Computed values

Sr2HgAsSb (Cmc21, orthorhombic), (001) in-plane biaxial strain of +1%, no out-of-plane cell relaxation by BEEF-vdW => elastic strain energy 1.623 meV per atom, average in-plane stress (σxx + σyy)/2 (tensile > 0) 0.819 GPa
C34H44 (P-1, triclinic), 4.5 GPa by rVV10 => V/N 6.8 Å3/atom; vs experimental value: C34H44 (P-1) at ambient pressure: volume = 8.63 Å³/atom (223 K, diffraction)
TaWIr3Co3 (Amm2, orthorhombic), 10 GPa by PBEsol+DMFT => largest local d moment surviving at long times in the paramagnet 0.268 Bohr magnetons, largest instantaneous d-shell moment m_inst 1.475 Bohr magnetons, quasiparticle mass enhancement 1.416
Mn5Ir4 (I4/mmm, tetragonal), 12 GPa by GGA-PBEsol (remark: not the ground state) => D(E) averaged from about 0.2 eV below to about 0.2 eV above EF 1.216 states/eV per atom, spin polarisation of the electronic states near the Fermi level 4.22 %, maximum local spin moment 1.750 Bohr magnetons
AlIn3Ga4N6Sb2 (Pm, monoclinic) by PET-OMAD-S (machine-learned potential) => V/N 16.1 Å3/atom
HfZr2Ru4Ge2Si2 (Immm, orthorhombic) by r2SCAN meta-GGA => compression modulus 199 GPa
Ga5Al2Sb7 (I-4m2, tetragonal), +2.4% [001] uniaxial strain, lateral dimensions fixed by PET-MAD-S 1.6+D3(BJ) (machine-learned potential) => elastic strain energy 3.844 meV per atom, uniaxial stress σ (positive in tension) 1.779 GPa
Ga5Al3N8 (R3m, rhombohedral) by PET-OMAD-S (machine-learned potential) => V/N 11.0 Å3/atom
ScZn2SbO6 (R3) by TASK => CBM effective mass 0.41 m_0
CuAuIn (Imma, orthorhombic) by GGA-PBEsol => E_f -0.06 eV/atom
HfIr5In4 (P4/mmm, tetragonal) by PET-OMat-S (machine-learned potential) => Hill shear modulus 63.76 GPa, VRH-averaged elastic modulus E 170.7 GPa, elastic modulus C11 275.2 GPa, elastic modulus C12 92.42 GPa, elastic modulus C13 155.3 GPa, elastic modulus C33 228.6 GPa
Co3CuAl4 (Pmmm, orthorhombic), cell parameters taken from Rh3CuAl4 by MS-PBEl => magnetization M 0.31 μB/atom
Ru6CoCu (Pm-3, cubic), cell parameters taken from Ru6CoAg by GAM => D(E) averaged from about 0.2 eV below to about 0.2 eV above EF 1.410 states/eV per atom, spin polarisation of the electronic states near the Fermi level 5.75 %, maximum local spin moment 1.979 Bohr magnetons
CsRbK2Sr4Bi4 (I4mm, tetragonal), +1.6% equibiaxial strain in (001) by GGA-PBEsol => CBM effective mass 0.15 m_0
Ru3Ga (Fm-3m, cubic) by GGA-PBEsol => theoretical band-gap energy 0.00 eV
Ni3S4 (Fd-3m), at 4 GPa by GGA-PBEsol => V/N 14.0 Å3/atom; vs experimental value: Ni3S4 (Fd-3m) at ambient pressure: volume = 16.05 Å³/atom (diffraction)
Ni2Mn (P-3m1, trigonal) by TM (remark: not the ground state; doubtful) => V/N 11.2 Å3/atom
BaLuTe2Cl (P4/mmm, tetragonal) by rSCAN => theoretical band-gap energy 1.16 eV
NiRuGe2 (P21/m, monoclinic) by HSE06 hybrid DFT => theoretical band-gap energy 0.00 eV
Co3Al2 (R-3m), -1.6% uniaxial strain along [0001] by GGA-PBEsol => V/N 12.2 Å3/atom
CH3F2NOS (P-1), +2% biaxial strain in the (100) plane, other dimensions held by HISS => theoretical Eg (direct) 7.932 eV
PbSnTeSe (Pmm2, orthorhombic), -1.5% [100] uniaxial strain, lateral dimensions fixed by PET-OMAD-S (machine-learned potential) => elastic strain energy 1.476 meV per atom, uniaxial stress σ (positive in tension) -1.061 GPa
AlGaNAs (Pmm2, orthorhombic), ordering with Pmm2 symmetry, 67% of pairs unlike by HSEsol (remark: doubtful: it includes the strain energy of another functional's geometry) => energy relative to the Pmm2 ordering with 44% unlike pairs -4.233 meV per atom
VS2H (R3m, rhombohedral), cell parameters taken from TaS2H by HSE12s+SOC => theoretical band-gap energy 1.10 eV